CaY$_2$Po$_3$ (P$\bar{3}$m1) by DFT-PBEsol => V/N 31 Å3/atom
K$_2$CoCuH$_6$ (I4/mmm) by hybrid DFT (HSE06) => theoretical direct gap E$_g$^dir 2.88 eV
Zr$_6$PdSb$_2$ (P$\bar{6}$2m) by DFT (r2SCAN) => line resistivity at 8 nm linewidth and 300 K (square cross-section, r2SCAN) 26.2 μΩ-cm
spinel Sn$_2$SiN$_4$ by hybrid DFT (HSE06) => total magnetic moment per atom 0.0 μB per atom
CsSnIBr2 (P4/mbm) by hybrid DFT (HSE06) => theoretical direct gap E$_g$^dir 0.85 eV, theoretical band gap including spin-orbit coupling 0.70 eV [measured: CsSnIBr2 (alloy, Pm-3m): band gap 1.65 eV (optical absorption onset)]
Cu$_4$HgP$_2$ (P4$_2$/mnm) by a learned potential, at 300 K with vibrations, on a structure that the potential relaxed and DFT didn't => volume at 300 K from a machine-learned potential including vibrational effects 14.61 Å3/atom
TiO$_2$ (titanium(IV) oxide) (C2/m) by PBEsol, of the electrons alone, at long wavelengths => real part of the refractive index 2.628, n$_{max}$ − n$_{min}$ 0.437 [measured: TiO2 (phase not stated): refractive index 2.71 (average index), size of the birefringence 0.287 (single crystal)]
Lu2HgO2Cl4 (P-3m1) by DFT (r2SCAN) => highest Γ-point phonon frequency without LO–TO splitting 540 cm⁻¹, frequency of the most intense Raman mode in the 120–400 cm⁻¹ range 220 cm⁻¹, Raman efficiency of the most intense line between 120 and 400 cm⁻¹ 282.4 10⁻⁹ per cm and steradian, combined scattering efficiency of all Raman peaks from 120 to 400 cm⁻¹ (longitudinal optical phonons omitted) 383.8 10⁻⁹ per cm and steradian, Raman area ratio A$_{peak}$/A$_{total}$ (strongest peak within 120–400 cm⁻¹ over full spectrum) 61 %